Simulation summary

Measurements on CsCl (CsCl type, Pm-3m) find a longitudinal speed of sound of 2.82 km/s (286 K, Hill average from single-crystal constants, ultrasonic pulse), a transverse speed of sound of 1.586 km/s (298 K, Hill average from single-crystal constants, ultrasonic pulse) and a Debye temperature of 160.5 K (298 K, from elastic constants, Hill average from single-crystal constants). Measurements on CsCl (cubic, Pm-3m) find a Poisson's ratio of 0.27 (293 K, polycrystal average from single-crystal data). Calculations on rock-salt CsCl in Fm-3m, No. 225 with vdW-DF2 yield a ν_VRH of 0.297, a longitudinal sound velocity v_l (polycrystalline) of 3.322 km/s, a transverse elastic wave velocity in the polycrystal of 1.785 km/s and a θ_D^el of 171.1 K.
Experimentally, SnSe (Fm-3m) at ambient pressure has a volume of 27.27 Å³/atom (diffraction). Calculations on SnSe in I4/m, No. 87 (at 3 GPa) with r2SCAN yield a volume per atom of 29.7 Å³ per atom.
Calculations on Ba2Ag2Te2Se in C2/m, No. 12 with PET-OMat-S (machine-learned potential) yield a volume per atom of 35.4 Å³ per atom.
With LAK, we obtain for MnNi6Ga in P4/mmm, No. 123 (-2.4% uniaxial strain along [001], other dimensions held) a magnetic moment per atom of 0.87 μB per atom.
With PET-OMat-S (machine-learned potential), we obtain for B7N2P5 in I-4m2, No. 119 a formation energy per atom of -0.29 eV per atom.
With r2SCAN, we obtain for MgGaF5 in C2/c a volume per atom of 11.7 Å³ per atom.
Calculations on Cm3CdO4 in R-3m, No. 166 with r2SCAN yield a magnetic moment per atom of 0.00 μB per atom.
With mBEEF, we obtain for MnRuI6 in C2/m (remark: doubtful: it includes the strain energy of another functional's geometry) a formation energy per atom of -0.34 eV per atom.